Simulation summary

compound	space group	system	observed	functional	remark	result
Ir₅CoSi₃	I-4m2	-	-	r2SCAN	doubtful: the run may have ended in a false, metastable or unconverged electronic or spin state; without LO-TO splitting	highest phonon wavenumber at q = 0 (without LO–TO splitting) 399 cm^-1
SnKCs₂OF₅	I4mm	-1.6% uniaxial strain along [110]	-	HSE06	-	calculated E_g 4.74 eV
NbLi₃S₂Se₂	Cc	-	-	r2SCAN	doubtful: a label or description may not fit the structure that was computed	energy relative to the Cmm2 ordering 0.983 meV/atom
LiNbRuSi	F-43m	-	-	RPA@r2SCAN	doubtful: it includes the strain energy of another functional's geometry	ΔE_f -0.51 eV/atom
AlGaSb₂	Cm	-	-	LAK	-	hole effective mass (harmonic mean over directions) 0.166 mₑ
FeNi	Pm-3m	-	FeNi (P4/mmm): volume = 11.49 Å³/atom (diffraction)	r2SCAN	-	cell volume per atom 11.5 Å³/atom
beta-manganese pyrovanadate	-	-	-	GAM	-	magnetic moment 0.91 μ_B/atom
PtIrBa₂Se₆	Fm-3m	at 6 GPa	-	r2SCAN	-	lattice constant a 9.863 Å; mass density 7.862 g/cm3; ⟨d_NN⟩ 2.666 Å; minimum first-shell distance around Pt 2.473 Å; maximum distance from Pt to its first-shell neighbors 2.473 Å; volumetric change -6.789 %
Cd₄S₃Se	Pm	+3% shear strain between [100] and [001]	-	PBEsol	-	hole effective mass (harmonic mean over directions) 0.298 mₑ; strain energy E_s 1.038 meV/atom; shear stress σ_s 0.426 GPa
Sn₅Si₃	P-4m2	+1.12% shear strain between [110] and [001]	-	BEEF-vdW	-	density of states within about 0.2 eV of the Fermi energy 0.109 states/eV per atom
Ge₂N₂O	Cmc2₁	-	a = 9.312, b = 5.755, c = 5.105 Å (diffraction, on the paper's own axes)	HSE06	-	lattice constant a 9.350 Å; unit-cell edge length b 5.784 Å; lattice parameter c 5.127 Å; mass density 4.534 g/cm3; ⟨d_NN⟩ 1.778 Å; minimum first-shell distance around N 1.818 Å
pyrite-type SiO2	Pa-3	-	SiO2 (alpha-quartz, P3121): Debye temperature = 572 K (single crystal, 298 K, from elastic constants); SiO2 (amorphous, vitreous silica): transverse speed of sound = 3750 m/s (ultrasonics); SiO2 (quartz, P3121): longitudinal speed of sound = 5970 m/s (mean over crystal orientations)	PET-OMat-S (machine-learned potential)	-	longitudinal sound velocity v_l (polycrystalline) 11.54 km/s; speed of sound (shear waves, polycrystal) 6.879 km/s; Debye temperature Θ_D from the average sound velocity 1156 K
Sr2VInAl2S8	P-42m	-	-	r2SCAN	-	magnetic moment 0.14 μ_B/atom
Y3IrCuNiAl3	P-62m	-	-	r2SCAN	-	density of states within about 0.4 eV of the Fermi energy 0.740 states/eV per atom
pyrochlore-type indium disilicate	-	+1.8% shear strain between [001] and [110]	-	PBEsol	-	calculated E_g 1.93 eV
CrSnInCl₆	P3	+4.5% shear strain between [1-100] and [11-20]	-	rVV10	doubtful	hole effective mass (harmonic mean over directions) 2.034 mₑ